Simulation summary

## 8H-carborundum, ε_biax = -0.8% in the (0001) plane
PBE+D3 results
calculated E_g (direct): 2.845 eV
measured: unstrained SiC (3C, F-43m): smallest direct gap = 6.0 eV (298 K)

## caesium silver antimony chloride double perovskite [Fm-3m], ε_biax = +1% in the (110) plane
HSE06@PBE results
calculated E_g (direct): 3.275 eV

## NaLiCl2 [P4/mmm]
DFT-PBEsol results
calculated E_g (direct): 5.243 eV

## rhombohedral Ag2 Nb1 O6 Ta1 [R3]
HSE06@PBE results
calculated E_g (direct): 3.760 eV

## rhombohedral Cd1 Mg4 S5 [R3m]
DFT-PBEsol results
calculated E_g (direct): 2.223 eV

## monoclinic Ge2 N8 Si3 Sn1 [Pm], uniaxial strain ∥ [001]: -1%
HSE06@PBE results
calculated E_g (direct): 3.868 eV

## trigonal Mo1 Se5 Te3 W3 [P3m1], applied [11-20]–[0001] shear of +3%
GLLB-SC results
calculated E_g (direct): 0.799 eV

## orthorhombic Ge1 Si1 [Pmma], uniaxially strained by -2.4% along [001], zero transverse strain
GW (G0W0@PBE) results
calculated E_g (direct): 0.951 eV

## Cs2Pb2Cl5Br [Cmmm]
AM05 results
calculated E_g (direct): 1.932 eV

## Bi1 Br6 In1, sheet, +4.8% equibiaxial in-plane strain
GLLB-SC results
calculated E_g (direct): 4.888 eV

## rock-salt rubidium hydride [Fm-3m]
DFT-HSE06 results
calculated E_g (direct): 3.586 eV
measured: optical gap = 4.91 eV (at an unstated temperature, by optical transmission)

## trigonal Al1 In2 Sb3 [P3m1]
RPBE results
calculated E_g (direct): 0.270 eV

## ScPb2NbO6 [Amm2]
DFT-PBEsol results
calculated E_g (direct): 2.662 eV
measured: ScPb2NbO6 (alloy, Pm-3m): band gap = 3.2 eV (optical absorption edge)

## trigonal S1 Se1 Zr1 [P3m1]
DFT-PBE results
calculated E_g (direct): 1.206 eV

## tetragonal In1 N2 Sc1 [P4/mmm]
GW (G0W0@PBE) results
calculated E_g (direct): 1.047 eV

## rhombohedral Ag1 Se1 Te1 Y1 [R3m]
PBE+D3(BJ) results
calculated E_g (direct): 1.712 eV

## orthorhombic Cd1 Se1 Te3 Zn3 [Pmm2]
DFT-HSE06 results
calculated E_g (direct): 1.955 eV

## rhombohedral Ga1 In1 O3 [R-3], ε_biax = +2% in the (0001) plane
r2SCAN+rVV10 results
calculated E_g (direct): 2.418 eV
measured: unstrained Ga1 In1 O3 (β-Ga2O3 type, C2/m): band gap = 3.3 eV (approximate)

## trigonal Hf1 S4 Sn1 [P-3m1], ε_biax = +2.4% in the (0001) plane
GW (G0W0@PBE) results
calculated E_g (direct): 2.642 eV

## willemite-II trisilicon tetranitride [I-43d], uniaxially strained by +1.5% along [111], zero transverse strain
HSE06@PBE results
calculated E_g (direct): 5.607 eV
measured: unstrained Si3N4 (c (cubic), Fd-3m): band gap = 4.8 eV

## tetragonal lithium indate [P4/nmm], ε_biax = -1.5% in the (001) plane
HSE06@PBE results
calculated E_g (direct): 2.616 eV

## B1 caesium iodide
DFT-PBEsol results
calculated E_g (direct): 3.914 eV
measured: CsI (Pm-3m): band gap = 6.4 eV (host lattice of activated phosphor)

## rhombohedral Ge1 Sn3 Te4 [R3m]
GLLB-SC results
calculated E_g (direct): 0.229 eV

## O-form phosphorus(V) oxide
HSE06@PBE results
calculated E_g (direct): 7.604 eV